DFT results

Q: What does rev-vdW-DF2 give for monoclinic MoSeTe (space group Cm)?
A: The ΔE_f is -0.45 eV/atom.

In the lab, SiO2 (alpha quartz, P3121) shows a formation enthalpy of -910.94 kJ/mol.
Q: What does PBE+D3(BJ) give for orthorhombic tridymite (SiO₂) (space group C222₁) (remark: doubtful: it includes the strain energy of another functional's geometry)?
A: The ΔE_f is -2.69 eV/atom.

Q: What does r2SCAN give for rhombohedral silver niobium oxide AgNbO₃ (space group R3̄c)?
A: The ΔE_f is -1.58 eV/atom.

Task: estimate the rev-vdW-DF2 result for tetragonal intermetallic TiWRh₂ (space group P4/mmm) (remark: doubtful: it includes the strain energy of another functional's geometry).
Answer: ΔE_f -0.40 eV/atom

Q: What does PBE give for monoclinic indium gallium aluminum antimonide InGaAlSb₃ (space group Pm) (remark: doubtful: it includes the strain energy of another functional's geometry)?
A: The ΔE_f is -0.13 eV/atom.

Task: estimate the r2SCAN result for tetragonal zirconium iron boride Zr₂FeB₂ (space group P4/mbm) (remark: doubtful: it includes the strain energy of another functional's geometry).
Answer: ΔE_f -0.57 eV/atom

Q: What does SevenNet-l3i5 (machine-learned potential) give for a sheet of WMo3SeTe7 (space group Pm) (1 layer) (remark: doubtful: it includes the strain energy of another functional's geometry)?
A: The ΔE_f is -0.24 eV/atom.

Q: What does PET-OMAD-S+D3(BJ) (machine-learned potential) give for vacancy-ordered double perovskite Cs₂PbCl₆?
A: The ΔE_f is -1.51 eV/atom.

Task: estimate the PBE result for rhombohedral aluminum gallium hydride Al₃GaH₁₂ (space group R3̄m).
Answer: ΔE_f 0.06 eV/atom

Q: What does PBE give for rhombohedral hafnium zirconium carbide Hf₃Zr₂C₅ (space group R3̄m) (remark: doubtful: it includes the strain energy of another functional's geometry)?
A: The ΔE_f is -0.95 eV/atom.

Q: What does PET-OMat-S (machine-learned potential) give for orthorhombic hafnium zirconium titanium nitride Hf₂ZrTi₂N₅ (space group Imm2)?
A: The ΔE_f is -1.78 eV/atom.

Q: What does PBE give for TaNbN2 (space group P-6m2)?
A: The ΔE_f is -1.17 eV/atom.

Experiment gives ZrTe2 (P-3m1) a formation enthalpy of -294.1 kJ/mol (powder, 298.15 K, fluorine combustion calorimetry).
Q: What does LDA give for trigonal zirconium telluride ZrTe₂ (space group P3̄m1)?
A: The ΔE_f is -0.95 eV/atom.

Q: What does SevenNet-l3i5+D3(BJ) (machine-learned potential) give for monoclinic gallium aluminum antimonide Ga₃AlSb₄ (space group Cm)?
A: The ΔE_f is -0.09 eV/atom.

Q: What does LDA give for Si3C2Ge (space group C2221) (remark: doubtful: it includes the strain energy of another functional's geometry)?
A: The ΔE_f is 0.17 eV/atom.

Task: estimate the r2SCAN result for monoclinic SnBiSbTe₄ (space group C2/m) (remark: doubtful: it includes the strain energy of another functional's geometry).
Answer: ΔE_f -0.22 eV/atom